Simulation summary

Compound & Symmetry & Case & Functional & Result & experimental value \\
\hline
monoclinic Zn(OH)I & Cc & - & r2SCAN+rVV10 & largest coupling of a longitudinal thickness vibration 1.7 %; largest longitudinal piezoelectric strain coefficient 6.4 pC/N; largest longitudinal piezoelectric stress coefficient 0.19 C/m²; largest transverse coefficient e31,f of a clamped film 0.11 C/m²; largest longitudinal piezoelectric voltage coefficient 144.7 mV m/N; largest harvesting figure e31,f²/ε 0.3 GPa & - \\
BaSnGe3O9 & P-6c2 & - & r2SCAN+rVV10 & net moment 0.00 μB/atom & - \\
rhombohedral LiCu & R$\bar{3}$m & - & optB86b-vdW & theoretical band gap 0.00 eV & - \\
tetragonal K$_2$LaClF$_4$ & P4/mmm & - & r2SCAN+rVV10 & volume 19.2 Å³/atom & - \\
BaN2 & P3121 & - & r²SCAN & energy of formation -0.67 eV/atom & BaN2 (C2/c): formation enthalpy = -172 kJ/mol \\
pilsenite (Bi$_4$Te$_3$) & R$\bar{3}$m & - & r2SCAN+rVV10 & volume 34.6 Å³/atom & volume = 34.22 Å³/atom (diffraction) \\
orthorhombic TlSrPOS$_3$ & Pnma & - & r²SCAN & volume 26.5 Å³/atom & - \\
MgTlSb & Pnma & - & r2SCAN+rVV10 & static permittivity 38.0 & - \\
monoclinic CsAlSe$_2$ & C2/c & - & r²SCAN & density 3.79 g/cm³; energy above competing phases -109 meV/atom; cohesive energy 3.73 eV/atom & - \\
cubic Be$_4$TeO$_7$ & F$\bar{4}$3m & temperature: 300 & PET-MAD, anharmonic (SCPH), static frequency at 300 K, on a structure that the potential relaxed and DFT didn't & static frequency of the lowest optical mode at Γ at 300 K by SCPH in a learned potential 175 cm⁻¹ & - \\
trigonal ScZr$_3$TiSi$_3$ & P$\bar{3}$1m & - & r²SCAN & volume 18.4 Å³/atom & - \\
tetragonal TlCrF$_4$ & P4/mmm & - & r2SCAN, averaged at 300 K & mean hole mass 13.50 mₑ & - \\
tetragonal LiMgBN$_2$ & I$\bar{4}$m2 & - & HSE06 & static permittivity 5.3 & - \\
rhombohedral LiSn$_3$ & R$\bar{3}$m & - & r2SCAN, at 300 K with vibrations & volume at 300 K with vibrations by r2SCAN 30.20 Å³ per atom & - \\
monoclinic Ca$_2$ScO$_3$ & C2/m & - & r²SCAN & density 3.80 g/cm³; energy above competing phases 80 meV/atom; cohesive energy 5.93 eV/atom; states at Fermi level 0.26 per eV per atom & - \\
CaCuP & P63/mmc & - & HSE06 & theoretical band gap 0.59 eV & CaCuP (hexagonal, planar Cu-P sheets, P63/mmc): band gap = 0.9 eV (film, optical transmission and reflection) \\